First-principles data

RbScPH (space group P63mc) | DFT (PBEsol) | Debye temperature (elastic): 245.4 K
Li2PbGeS3Se (space group Cm), (010) plane strained biaxially by -2% | r2SCAN meta-GGA | average volume per atom: 21.3 Å³ per atom
TiNi2 (space group Fd-3m) | PBEsol+DMFT | largest long-lived d-shell local moment in the paramagnetic state: 0.277 μ_B | largest instantaneous d-shell magnetic moment: 1.656 μ_B | quasiparticle mass renormalization: 1.344
PbZnSSe (space group P63mc), at p = 3 GPa | TPSSh | calculated E_gap: 0.93 eV
Be2SnSiP4 (space group I-4), (001) plane strained biaxially by +2% | DFT (PBEsol) | strain energy: 6.701 meV atom⁻¹ | avg. in-plane stress (+ = tension): 2.915 GPa
Nb3Mo3Al2 (space group Pmm2) | DFT (PBEsol) | Debye temperature (elastic): 450.9 K
PtPd2Cd (space group P4/mmm) | DFT (PBEsol) | electronic DOS in a window of about ±0.2 eV centered on the Fermi energy: 0.911 states/eV per atom | ⟨vF⟩: 3.704 10⁵ m/s | arithmetic mean of the Voigt and Reuss shear moduli: 47.78 GPa | E_Hill: 132.1 GPa | elastic modulus C11: 228.8 GPa | elastic modulus C12: 151.0 GPa
rutile SnO2 (space group P42/mnm), (110) plane strained biaxially by -1% | mBEEF | average volume per atom: 12.0 Å³ per atom; vs measured: unstrained SnO2 (P42/mnm): volume 11.92 Å³/atom (diffraction)
In2Se (space group P-3m1), on the lattice of In2Te | r2SCAN meta-GGA | lowest zone-center optical phonon frequency (negative if imaginary): 53.40 cm-1
CaCdSn3O8 (space group Cm) | r2SCAN meta-GGA | lowest zone-center optical phonon frequency (negative if imaginary): 107.2 cm-1 | average ε∞: 3.709 | zero-frequency electronic refractive index (directional average): 1.926
VNbSiGe (space group Pmm2) | DFT (PBEsol) | B0: 172 GPa
chalcopyrite AgInSe2 (space group I-42d) | HISS | average volume per atom: 27.9 Å³ per atom; vs measured: volume 27.00 Å³/atom (diffraction)
BaMgAu2Zn2 (space group P-3m1) | DFT (PBEsol) | electronic DOS in a window of about ±0.2 eV centered on the Fermi energy: 0.495 states/eV per atom | arithmetic mean of the Voigt and Reuss shear moduli: 23.92 GPa | E_Hill: 63.71 GPa | elastic modulus C11: 120.8 GPa | elastic modulus C12: 58.34 GPa | elastic modulus C13: 36.72 GPa
SrMgAg (space group I4/mmm) | DFT (PBEsol) | ρ(300 K): 14.2 μΩ·cm
Sc4GaAs5 (space group Imm2) | HISS+SOC | conduction-band effective mass: 1.09 m_0
InAl2P3 (space group I-4m2), +1% [001] uniaxial strain | DFT-LDA | strain energy: 0.507 meV atom⁻¹ | axial stress under uniaxial loading (tensile positive): 0.752 GPa